DFT results

GGA-PBEsol gives TiSiC2 in P63mc a hole mass (harmonic mean over directions) of 0.736 m_e.
r2SCAN+D3(BJ) predicts that C6H22Br4N2Sn in P-1 (at 4 GPa) has a longest distance from N to its first shell of neighbours of 1.032 Å and a change in volume of -16.63 %.
MACE-MPA-0 (machine-learned potential) predicts that monoclinic Ba2BiSbO2Te3 in #8 has an energy of formation of -1.46 eV per atom.
HSE gives Ca2GaNbO6 in I4/m a theoretical band gap of 5.33 eV.
r²SCAN predicts that monoclinic PbGeAs2O8 in #12 (remark: doubtful) has a hole mass (harmonic mean over directions) of 1.791 m_e.
r2SCAN+SOC predicts that orthorhombic SrMg2Pt in #63 (remark: doubtful: it includes the strain energy of another functional's geometry) has an energy of formation of -0.62 eV per atom.
GGA-PBEsol predicts that rhombohedral MgMnRh2 in #166 has an energy of formation of -0.27 eV per atom.
PBEsol+DMFT gives tetragonal CrPt12Zn3 in #123 ((001) in-plane biaxial strain of -0.5%) a largest lasting moment of a d shell in the paramagnet of 3.418 μB and a largest instantaneous moment of a d shell of 3.692 μB.
PET-OMAD-S (machine-learned potential) predicts that orthorhombic TiNbW2Al12 in #47 has a lowest optical phonon at the zone centre (negative if imaginary) of 106.9 cm⁻¹.
r²SCAN predicts that monoclinic Ag2HgSnSTe3 in #8 ((010) in-plane biaxial strain of +1.6%) has a volume of 31.9 Å³ per atom.
DFT-LDA predicts that cubic Ba4Fe in #221 (remark: doubtful) has a volume of 38.1 Å³ per atom.
r²SCAN gives cubic PdGa in #221 a volume of 14.6 Å³ per atom. Experimentally, PdGa (P213) has a volume of 14.68 Å³/atom (295 K, diffraction).
M08-HX gives tetragonal In4Al2Sb3As3 in #115 ((001) in-plane biaxial strain of +1.2%) a theoretical band gap of 2.61 eV.
PBEsol+DMFT gives Zr2CrWTa4C8 in P-1 (+1.5% biaxial strain in the (001) plane) a largest lasting moment of a d shell in the paramagnet of 1.847 μB and a largest instantaneous moment of a d shell of 2.539 μB.
AM05 predicts that cubic Ti3PtO in #221 (remark: doubtful) has a net moment of 0.00 μB per atom.
HSE predicts that tetragonal Sc5IrIn4 in #123 has a density of states within about 0.2 eV of the Fermi level of 0.384 states/eV per atom.
HSE06+D3(BJ) predicts that 1T-PtS2 in #164 (remark: doubtful: it includes the strain energy of another functional's geometry) has an energy of formation of -0.51 eV per atom. In experiments on it, the formation enthalpy is -108.8 kJ/mol.
HSE gives monoclinic Rb2SnPbAsBi in #8 an energy of formation of -0.32 eV per atom.
GFN1-xTB (tight binding) predicts that rhombohedral AlB4N3As2 in #160 has a volume of 10.1 Å³ per atom.
mBEEF gives rhombohedral ordered Sn0.4Ge0.6S0.2Se0.8 in #160 a mean electron mass of 0.38 electron masses.
r²SCAN predicts that trigonal CoNiV2Sb4 in #162 has a volume of 18.2 Å³ per atom.
DFT-LDA predicts that Cu3Au-type Pt3Sn has a reflectance at 589 nm of 62.85 %, a refractive index at 589 nm of 4.975, an extinction coefficient at 589 nm of 4.227, a refractive index at 193 nm of 1.980 and an extinction coefficient at 193 nm of 2.164.
MS0 gives rhombohedral Ti3Nb3Pd2 in #155 a density of states within about 0.2 eV of the Fermi level of 0.712 states/eV per atom.
GGA-PBEsol gives monoclinic BeCuGaSe3 in #9 a mean electron mass of 0.12 electron masses.
r²SCAN predicts that tetragonal Co3Pt in #139 (remark: doubtful: it includes the strain energy of another functional's geometry) has an energy of formation of -0.09 eV per atom.
r²SCAN gives Ir4HgGa3 in P4/mmm (on the lattice of Ir4ZnGa3) a density of states within about 0.2 eV of the Fermi level of 0.191 states/eV per atom.
r²SCAN gives trigonal Cu4Ag3Sn3 in #156 ((0001) in-plane biaxial strain of -3%) a lattice constant a of 4.066 Å, a lattice constant c of 12.77 Å, a density of 8.484 g/cm³, a mean distance to the nearest neighbour of 2.570 Å, a shortest distance from Cu to its first shell of neighbours of 2.469 Å and a longest distance from Cu to its first shell of neighbours of 2.796 Å.
HISS predicts that cubic TiAu3 in #221 has a theoretical band gap of 0.00 eV.
r²SCAN predicts that rhombohedral PNi2GaO6 in #146 has a net moment of 0.00 μB per atom.
DFT-LDA gives monoclinic Se2S in #4 (pressurized to 4 GPa) a mean electron mass of 0.27 electron masses.
BLYP predicts that tetragonal Cs2SnCl4I2 in #139 has a volume of 43.0 Å³ per atom.
HSE gives monoclinic Ge3Si2C in #8 a theoretical band gap of 0.00 eV.